Calculated properties

Br2KOV (P4/mmm) by r2SCAN+rVV10 => volume per atom 21.4 Å3/atom
SrB2S4 (Cc) by r²SCAN => volume per atom 22.3 Å3/atom; vs lab value: SrB2S4 (R-3): volume = 21.93 Å³/atom (diffraction)
MgN2Ti2 (P-3m1) by r²SCAN => volume per atom 11.7 Å3/atom
InGa3Se3S (P3m1) by vdW-DF-cx => volume per atom 25.0 Å3/atom
PRuV (Pnma) by r²SCAN => volume per atom 13.2 Å3/atom
GeLaPt (I41md) by r²SCAN => volume per atom 23.2 Å3/atom
BBe2F2LiO3 (Ccc2) by r2SCAN+rVV10 => volume per atom 12.7 Å3/atom
AuCaO6Pb2 (Cmmm) by r²SCAN => volume per atom 14.7 Å3/atom
Ag2BaS4Ti (I-42m) by r2SCAN+rVV10 => volume per atom 23.6 Å3/atom
CHfNTa (R3m) by r²SCAN => volume per atom 11.4 Å3/atom
LaN3Sr (P4/mmm) by r²SCAN => volume per atom 17.1 Å3/atom
ZrNb6 (I4/mmm) by GGA-PBEsol => volume per atom 18.1 Å3/atom
potassium chlorite (Cmcm) by r²SCAN => volume per atom 17.9 Å3/atom; vs lab value: volume = 18.07 Å³/atom (293 K, diffraction)
KC8 (Pmmm) by r²SCAN => volume per atom 12.5 Å3/atom
Cl3LiRa (P4/mbm) by r2SCAN+rVV10 => volume per atom 23.5 Å3/atom
K3Pd4Bi4 (Pm) by r2SCAN+rVV10 => volume per atom 29.3 Å3/atom
WS4 (C2) by r2SCAN+D4 => volume per atom 21.0 Å3/atom
ZnBe4S5 (I-4) by HSE => volume per atom 15.3 Å3/atom
Ca2LiN (P-3m1) by r²SCAN => volume per atom 24.7 Å3/atom
CGaNbSc (P-6m2) by r²SCAN => volume per atom 15.4 Å3/atom
Cs4Sn2Te7 (C2/c) by r2SCAN+rVV10 => volume per atom 45.6 Å3/atom
CaN2Ti (P4/nmm) by r²SCAN => volume per atom 13.5 Å3/atom; vs lab value: CaN2Ti (Pmmn): volume = 13.41 Å³/atom (293 K, diffraction)
HgSn7 (P6/mmm) by r²SCAN => volume per atom 27.0 Å3/atom
Bi3OTe2 (P-3m1) by r2SCAN+rVV10 => volume per atom 29.2 Å3/atom
ClF2Li (R-3m) by r2SCAN+rVV10 => volume per atom 13.2 Å3/atom
ClF6HK2 (P4/mbm) by HSE => volume per atom 15.8 Å3/atom
NbO6SbTi (Cc) by r²SCAN => volume per atom 12.4 Å3/atom
Li14Cd4O9 (C2/m) by HSE => volume per atom 10.8 Å3/atom
AuNa2Sb (P63/mmc) by r2SCAN+rVV10 => volume per atom 24.3 Å3/atom; vs lab value: AuNa2Sb (Cmcm): volume = 25.62 Å³/atom (diffraction)
ReIr3B2 (I4/mmm) by r²SCAN => volume per atom 12.5 Å3/atom
HMgRh (I4/mmm) by r2SCAN+rVV10 => volume per atom 10.9 Å3/atom
Al4InP5 (I-4) by r2SCAN+rVV10 => volume per atom 21.3 Å3/atom